When hexagonal lanthanum yttrium oxide (LaYO$_3$) (space group #187) (under biaxial strain of -0.8% in the (0001) plane) is calculated with r2SCAN, the CBM effective mass is 0.55 m₀.
When orthorhombic intermetallic CoRuAg$_{14}$ (space group #65) is calculated with PET-OMat-S (machine-learned potential), the B$_0$ is 96 GPa.
We ran PBEsol+D3 on monoclinic C$_{22}$H$_{14}$N$_2$ (space group #14) (under an applied pressure of 2 GPa) and found that its atomic volume is 7.9 Å³/atom. As measured, C22H14N2 (P21/c) at ambient pressure has a volume of 9.59 Å³/atom (293 K, diffraction).
We ran r2SCAN on Sc2MnCdC (space group P4/mmm) and found that its formation enthalpy is -0.51 eV per atom.
We ran HSE12s on orthorhombic strontium zirconium selenide (SrZrSe$_3$) (space group #62) (uniaxially strained by +1% along [001], zero transverse strain) and found that its computed direct band gap is 0.889 eV.
We ran r2SCAN on monoclinic strontium ruthenium iron oxide (Sr$_2$RuFeO$_6$) (space group #12) (+1% strain applied along the [100] axis) and found that its largest single-site spin moment (m$_{max}$) is 3.994 μB, its E$_{strain}$ is 0.877 meV/atom and its uniaxial stress (tension positive) is 2.340 GPa.
When rhombohedral indium telluride (In$_7$Te$_{10}$) (space group #155) (under biaxial strain of +0.75% in the (0001) plane) is calculated with MACE-MPA-0 (machine-learned potential), the E$_{strain}$ is 0.347 meV/atom and the average in-plane stress (σ$_{xx}$ + σ$_{yy}$)/2 (tensile > 0) is 0.185 GPa.
We ran HSE06 on PtCu5Al (space group R3m) and found that its DOS within ~0.2 eV of E$_F$ is 0.279 states/eV per atom.